## rhombohedral Ba1 F6 Ni1 (#148)
hybrid DFT (HSE06) results
calculated minimum direct band gap: 4.34 eV

## Lu2AuO2Br3 (P21/m)
DFT (r2SCAN) results
E$_{form}$: -2.29 eV atom⁻¹

## defect chalcopyrite MnGa$_2$Se$_4$
DFT (r2SCAN) results
mean atomic volume: 25.2 Å3/atom
experimental value: volume 24.76 Å³/atom (diffraction)

## cubic SrHfO$_3$
hybrid DFT (HSE06) results
calculated minimum direct band gap: 5.65 eV
calculated band gap with SOC: 5.28 eV
theoretical density: 7.46 g/cc
energy relative to competing phases: 40 meV/atom
experimental value: band gap 6.1 eV (cubic perovskite); SrHfO3 (Pnma): band gap 6.1 eV (film, spectroscopic ellipsometry); SrHfO3 (orthorhombic perovskite, Pnma): density 7.6 g/cm³

## triclinic Ac1 Cl3 I1 (#2)
r²SCAN+rVV10 results
E$_{form}$: -2.32 eV atom⁻¹

## rhombohedral Bi1 Cr1 O12 Sr3 Tc3 (#146)
r²SCAN+U results
mean atomic volume: 12.3 Å3/atom

## CaLaFeO4 (I4mm)
r²SCAN+U results
mean atomic volume: 13.1 Å3/atom

## hexagonal Co1 Cs1 O3 (#194)
r²SCAN+U results
remark: the magnetic order is undecided
site magnetic moment (max.): 1.07 μB
volume magnetization μ$_{0M}$: 0.28 T
abs((N_↑ − N_↓)/(N_↑ + N_↓)) at E$_F$: 100 %
lowest energy among non-FM spin configurations, referenced to FM: 1 meV per magnetic atom